{"formula": "tetragonal Cs5Na4Bi", "sg": "P4/m", "case": "wavelength: 555, thickness: 200", "xc": "r2SCAN+rVV10", "plasma energy (minimum over polarisation directions) [eV]": 0.97, "ωp,mid/ωp,max (principal values)": 0.55, "spectral width of the transparent region above the lowest plasmon frequency [eV]": 0.00, "optical reflectance for 555 nm light [%]": 31, "localized surface plasmon resonance quality factor −ε1/ε2 at 555 nm": 0.00, "lightness L*": 63}
{"formula": "trigonal La2AlI3", "sg": "P-3m1", "xc": "r2SCAN meta-GGA", "rigidity modulus [GPa]": 9, "E [GPa]": 23}
{"formula": "rhombohedral LuBi3O6", "sg": "R3", "xc": "HSEsol", "volume [Å³ per atom]": 15}
{"formula": "NiGeTe", "sg": "P213", "xc": "r2SCAN meta-GGA", "volume [Å³ per atom]": 19}
{"formula": "Mg2Cu3Ge", "sg": "R-3m", "xc": "r2SCAN meta-GGA", "volume [Å³ per atom]": 15}
{"formula": "chalcopyrite ZnSnN2(110) surface", "sg": "I-42d", "xc": "r2SCAN meta-GGA", "ionization potential (IP) [eV]": 5.5}
{"formula": "tetragonal La2PbSe", "sg": "I4_1/amd", "xc": "r2SCAN+rVV10", "volume [Å³ per atom]": 32}
{"formula": "rhombohedral FeAuO2", "sg": "R-3m", "xc": "r2SCAN+U", "ΔEf [eV/atom]": -1.1}
{"formula": "orthorhombic Pd8Ge", "sg": "Cmmm", "xc": "r2SCAN, intrinsic part, bands filled at 300 K", "r2SCAN SHC [ħ/e S/cm]": 562, "r2SCAN spin Hall conductivity with spin polarization parallel to the spin current [ħ/e S/cm]": 335}
{"formula": "tetragonal TlAuGeTe3", "sg": "P4/mcc", "xc": "r2SCAN meta-GGA", "rigidity modulus [GPa]": 8, "E [GPa]": 20}
{"formula": "tetragonal HfMn2FeCo4", "sg": "P4/mmm", "xc": "r2SCAN meta-GGA", "volume [Å³ per atom]": 13}
{"formula": "tetragonal Ni3Ge(110) surface", "sg": "I4/mmm", "case": "spin polarization neglected", "xc": "r2SCAN meta-GGA", "γ_surf [J/m2]": 2.0}
{"formula": "orthorhombic PbSc2S4", "sg": "Pnma", "case": "wavelength: 193", "xc": "HSE06 with independent particles, at long wavelengths", "zero-frequency refractive index n(0) from HSE06 bands in the IPA": 2.75, "static birefringence Δn (HSE06, IPA)": 0.030}
{"formula": "rhombohedral RhBO3", "sg": "R-3c", "xc": "r2SCAN meta-GGA", "ΔEf [eV/atom]": -1.8}
{"formula": "Pd5CuZn3", "sg": "I4mm", "xc": "r2SCAN meta-GGA", "bulk modulus B0 [GPa]": 165}
{"formula": "monoclinic CH2ClF", "sg": "P2_1", "xc": "HSE06 with spin-orbit coupling", "HSE06 lowest direct band gap minus fundamental band gap, both including spin–orbit coupling [eV]": 0.04, "HSE06-calculated overall uniaxial share of spin polarisation at the valence band edge [%]": 100, "valence-band-edge valley splitting calculated with HSE06 [meV]": 0.000, "Rashba contribution to the spin texture at the conduction band edge (HSE06) [%]": 0.00, "HSE06 Rashba fraction of the VBM spin texture [%]": 0.00}
{"formula": "hexagonal InSnBi(10-10) surface", "sg": "P6_3/mmc", "xc": "r2SCAN+rVV10", "γ_surf [J/m2]": 0.5}
{"formula": "orthorhombic Sm3Bi7(010) surface", "sg": "Immm", "xc": "r2SCAN+rVV10", "WF [eV]": 4.6}
{"formula": "Ta5GaSn2", "sg": "I4/mcm", "xc": "r2SCAN+rVV10", "volume [Å³ per atom]": 18}
{"formula": "W(TeO3)3", "sg": "P63", "case": "(10-10) surface", "xc": "r2SCAN+rVV10", "γ_surf [J/m2]": 0.6}
{"formula": "Li2MgHf6Zr3N12", "sg": "P-3m1", "xc": "r2SCAN meta-GGA", "bulk modulus B0 [GPa]": 250}
{"formula": "monoclinic NbWO2Cl4", "sg": "Cm", "xc": "optB86b-vdW", "ΔEf [eV/atom]": -1.8}
{"formula": "BaAl2Si2", "sg": "I4/mmm", "experiment": "BaAl2Si2 (Pnma): volume 23.16 Å³/atom (298 K, diffraction)", "xc": "DFT (PBEsol)", "volume [Å³ per atom]": 21}
{"formula": "orthorhombic Li2Cu7NbV2Te12", "sg": "Cmm2", "xc": "HSE06 hybrid DFT", "theoretical E_gap [eV]": 0.9}